{"compound": "Ag3Sb", "space_group": "Pmmn", "observed": "formation enthalpy = 1.13 kJ/mol, or 0.002928 eV/atom (powder, EMF of galvanic cells)", "method": "r2SCAN-L", "energy of formation [eV/atom]": 0.05}
{"compound": "NbPtAl2", "space_group": "P4/mmm", "method": "DFT (r2SCAN)", "energy of formation [eV/atom]": -0.70}
{"compound": "Ca2LuWO6", "space_group": "C2/m", "method": "r2SCAN+D3(BJ)-ATM", "energy of formation [eV/atom]": -3.11}
{"compound": "Cs2PbH4", "space_group": "I4/mmm", "method": "DFT (r2SCAN)", "energy of formation [eV/atom]": -0.06}
{"compound": "CaLaRhPt", "space_group": "Amm2", "method": "DFT (r2SCAN)", "energy of formation [eV/atom]": -0.87}
{"compound": "Ag2InBSe4", "space_group": "I-4", "method": "WC", "remark": "doubtful: it includes the strain energy of another functional's geometry", "energy of formation [eV/atom]": -0.20}
{"compound": "SnGe7", "space_group": "Pmm2", "method": "DFT (r2SCAN)", "energy of formation [eV/atom]": 0.03}
{"compound": "Sr2BaCd", "space_group": "P4mm", "method": "DFT (r2SCAN)", "energy of formation [eV/atom]": -0.18}
{"compound": "NaAlSe2", "space_group": "I4/mcm", "method": "WC", "energy of formation [eV/atom]": -1.08}
{"compound": "HfPt2SSe5", "space_group": "P3m1", "method": "DFT (r2SCAN)", "remark": "doubtful: it includes the strain energy of another functional's geometry", "energy of formation [eV/atom]": -0.81}
{"compound": "AgAlSnTe4", "space_group": "I-4", "method": "BEEF-vdW", "energy of formation [eV/atom]": -0.27}
{"compound": "Ca4Pt", "space_group": "Pm-3m", "method": "SCAN", "remark": "doubtful: it includes the strain energy of another functional's geometry", "energy of formation [eV/atom]": -0.53}
{"compound": "Ba2AlBiO6", "space_group": "Fm-3m", "method": "hybrid DFT (HSE06)", "remark": "doubtful: it includes the strain energy of another functional's geometry", "energy of formation [eV/atom]": -2.24}
{"compound": "KMg4Bi3", "space_group": "R-3m", "method": "hybrid DFT (HSE06)", "energy of formation [eV/atom]": -0.43}
{"compound": "Hf2InN", "space_group": "P6_3/mmc", "method": "DFT (PBEsol)", "energy of formation [eV/atom]": -1.13}
{"compound": "Pb5C2Ge2Sn", "space_group": "R3m", "method": "DFT (r2SCAN)", "energy of formation [eV/atom]": 0.84}